Calculated properties

| compound | symmetry | case | theory | remark | result | observed |
|---|---|---|---|---|---|---|
| HfPtS2Se2 | - | 2D form | GGA-PBEsol | - | electron affinity χ 5.0 eV | - |
| PbSiGe2 | P3m1 | - | LDA | - | bulk modulus 62 GPa | - |
| α-disodium molybdate | - | -0.75% biaxial strain in the (111) plane | PBE0@PBE | - | calculated band-gap energy 6.9 eV | unstrained Na2MoO4 (Fd-3m): optical gap 4.57 eV (absorption edge from [F(R)hv]^2 plot, UV-Vis diffuse reflectance) |
| SnGeSSe3 | P3m1 | -0.8% biaxial strain in the (0001) plane | HSE06@PBE | - | calculated band-gap energy 0.6 eV | - |
| Li4NbCo3O8 | R-3m | - | GGA-PBEsol | - | enthalpy of formation -1.7 eV per atom | - |
| SnWSe4 | P2/m | at 3 GPa | rev-vdW-DF2 | - | calculated band-gap energy 0.0 eV | - |
| NaCl-type scandium monoantimonide | - | - | GGA-PBEsol | - | V/N 24 Å³/atom | volume 25.05 Å³/atom (diffraction) |
| Mg2Sc2AlGaO8 | Pm | - | GGA-PBEsol | - | effective mass of electrons 0.44 m_e | - |
| TiNbAlC | P-3m1 | - | LDA | - | enthalpy of formation -0.7 eV per atom | - |
| ordered W0.25Mo0.75O2 | R-3 | - | GGA-PBEsol | - | enthalpy of formation -1.7 eV per atom | - |
| NiAu2InSn | P3m1 | at 3 GPa | GGA-PBE | - | calculated band-gap energy 0.0 eV | - |
| TaWNbAsP2 | Cm | - | MACE-MPA-0 (machine-learned potential) | without LO-TO splitting | highest phonon wavenumber at q = 0 (without LO–TO splitting) 309 cm^-1 | - |
| RuCo | Pm-3m | - | vdW-DF | - | magnetization M 0.8 μB per atom | - |
| AuCu3-type lanthanum tristannide | - | - | PET-OMat-S (machine-learned potential) | - | V/N 28 Å³/atom | volume 27.17 Å³/atom (diffraction) |
| K2FeGaAs2 | Cmce | - | GGA-PBE | - | magnetization M 0.0 μB per atom | - |
| SnPbSi | P3m1 | on the lattice of SnGeSi | GGA-PBEsol | - | DOS near EF (about ±0.2 eV) 0.601 states/eV per atom | - |
| Ba3HfO5 | I4/mcm | - | GGA-PBEsol | doubtful: it includes the strain energy of another functional's geometry | enthalpy of formation -2.9 eV per atom | - |
| ordered Ga0.5Al0.5N | R-3m | at 12 GPa | GGA-PBEsol | - | lattice parameter along the a axis 2.882 Å; cell parameter along the c axis 14.12 Å; density ρ 6.119 g cm⁻³; average distance from each atom to its closest neighbor 2.024 Å; mean Ga-site bond distance (CN = 6) 2.067 Å | - |
| CsGaO2 | Fd-3m | - | r²SCAN | - | lattice parameter along the a axis 8.434 Å; density ρ 5.196 g cm⁻³; average distance from each atom to its closest neighbor 2.244 Å; minimum first-shell distance around Cs 3.496 Å; d_max from Cs to its first coordination shell 3.652 Å | - |
| AuAgSc2 | Fm-3m | - | GGA-PBE | - | calculated band-gap energy 0.0 eV | - |
| InSb3Se3Te3 | - | sheet | GGA-PBEsol | - | calculated smallest direct gap 0.837 eV | - |
| GeSi4 | R3m | - | GGA-PBE | - | effective mass of electrons 0.27 m_e | - |
| ordered W0.5Mo0.5S2 | P-6m2 | +1.5% biaxial strain in the (0001) plane | optB88-vdW | - | calculated smallest direct gap 1.391 eV | unstrained W0.5Mo0.5S2 (alloy, P63/mmc): smallest direct gap 1.85 eV (photoluminescence) |
| Sc2InGa2N5 | R3m | - | LAK | - | mh* (harmonic average over directions) 0.688 m_e | - |
| ordered In0.25Al0.75N | Cm | - | HSE06@PBE | - | calculated smallest direct gap 3.483 eV | - |
| gallium(III) nitride | - | +2.4% uniaxial strain along [1-100] | PET-OMAD-S (machine-learned potential) | without LO-TO splitting | highest phonon wavenumber at q = 0 (without LO–TO splitting) 668 cm^-1 | unstrained GaN (P63mc): highest zone-centre phonon 692 cm⁻¹ (300 K, inelastic x-ray scattering) |
| ZrPtS2Se2 | - | 2D form, +3% uniaxial strain in its plane, at right angles to a shortest lattice vector | GFN1-xTB (tight binding) | doubtful | effective mass of electrons 0.62 m_e | - |
| ordered CdS0.75Te0.25 | P3m1 | -2.4% biaxial strain in the (0001) plane | vdW-DF-C09 | - | V/N 27 Å³/atom | - |
| K4Zr3V2O12 | P-3m1 | - | r²SCAN | - | calculated Eg sampled on the k-grid (possibly larger than the full-zone gap, set to 0 when less than 0.1 eV) 0.77 eV | - |
| CeIrAs | P6_3/mmc | - | GGA-PBEsol | - | min. optical phonon freq. at Γ (imag. as negative) -90.37 cm^-1 | - |
| Ta2AlC MAX phase | - | - | GGA-PBEsol | - | DOS near EF (about ±0.2 eV) 0.340 states/eV per atom | - |
| ZnHF | F-43m | - | GGA-PBE | doubtful | min. optical phonon freq. at Γ (imag. as negative) 119.2 cm^-1 | - |